Mg5Se4S (space group R-3m); r2SCAN meta-GGA; volume 19.9 Å³/atom
Sr2Pb2CuFeO6 (space group Pnc2, No. 30); HSE06 hybrid DFT; volume 15.6 Å³/atom; vs measured: volume 15.34 Å³/atom (diffraction)
elpasolite Rb2NaGaF6; r2SCAN meta-GGA; volume 14.7 Å³/atom
Li2SiO3 (space group Cmc21); r2SCAN meta-GGA; volume 9.8 Å³/atom; vs measured: volume 9.84 Å³/atom (diffraction)
YbCuW2O8 (space group P2/c, No. 13); r2SCAN+U; volume 12.2 Å³/atom; vs measured: volume 12.07 Å³/atom (diffraction)
ZrCoGe (space group Pnma, No. 62); r2SCAN meta-GGA; volume 15.6 Å³/atom
Pt5Al3 (space group Pbam, No. 55); r2SCAN meta-GGA; volume 14.5 Å³/atom
LaHg3 (space group P63/mmc, No. 194); r2SCAN meta-GGA; volume 25.9 Å³/atom
LiAgF4 (space group C2/c); r2SCAN meta-GGA; volume 12.0 Å³/atom
Li3CuV4O12 (space group C2, No. 5); r2SCAN meta-GGA; volume 11.6 Å³/atom
NiTiTeO6 (space group P-31c, No. 163); r2SCAN+U; volume 10.9 Å³/atom
TlCuMnS2 (space group I-4m2); r2SCAN meta-GGA; volume 20.6 Å³/atom
Ga4SnSb2Te (space group I-4, No. 82); HSE06 hybrid DFT; volume 29.5 Å³/atom
Mg5Au4Ge (space group P4/mmm); r2SCAN meta-GGA; volume 17.8 Å³/atom
PrMnO4 (space group I41/amd); r2SCAN+U; volume 14.6 Å³/atom
Cu2GeTeSe2 (space group Imm2, No. 44); r2SCAN meta-GGA; volume 23.2 Å³/atom
hexagonal magnesium boron nitride; DFT (PBEsol); volume 12.4 Å³/atom; vs measured: volume 12.46 Å³/atom (diffraction)
Ti3CO (space group C2/c, No. 15); r2SCAN meta-GGA; volume 11.7 Å³/atom
FePd15Sn4 (space group P4/mmm); r2SCAN meta-GGA; volume 15.7 Å³/atom
Mg3N2 (space group Ia-3); r2SCAN meta-GGA; volume 12.2 Å³/atom
SrMgSi (space group Pnma, No. 62); LAK; volume 25.3 Å³/atom
Sc3Tl4 (space group R-3, No. 148); r2SCAN meta-GGA; volume 23.6 Å³/atom
NaMnSi2O6 (space group C2/c); r2SCAN+U; volume 10.6 Å³/atom; vs measured: volume 10.60 Å³/atom (diffraction)
Mn4Co8GaSi3 (space group R-3m, No. 166); r2SCAN meta-GGA; volume 11.0 Å³/atom
SrPdSn3 (space group I4mm, No. 107); r2SCAN+rVV10; volume 25.9 Å³/atom; vs measured: volume 25.77 Å³/atom (diffraction)
Cu3TaTe4 (space group P-43m); r2SCAN+rVV10; volume 25.7 Å³/atom
Mn4SiO4(TeO3)Cl2 (space group P21/m, No. 11); r2SCAN+U+rVV10; volume 14.6 Å³/atom; vs measured: volume 14.83 Å³/atom (293 K, diffraction)
chalcopyrite copper gallium telluride (space group I-42d, No. 122); r2SCAN meta-GGA; volume 27.3 Å³/atom
lead hexafluorozirconate (PbZrF6) (space group Cmme, No. 67); r2SCAN meta-GGA; volume 14.1 Å³/atom
ordered AuI1.5Cl0.5 (space group P-1, No. 2); r2SCAN+rVV10; volume 33.6 Å³/atom
Zr2NbH6 (space group Immm); r2SCAN meta-GGA; volume 8.7 Å³/atom
CaAl2S4 (space group Fddd); r2SCAN meta-GGA; volume 21.9 Å³/atom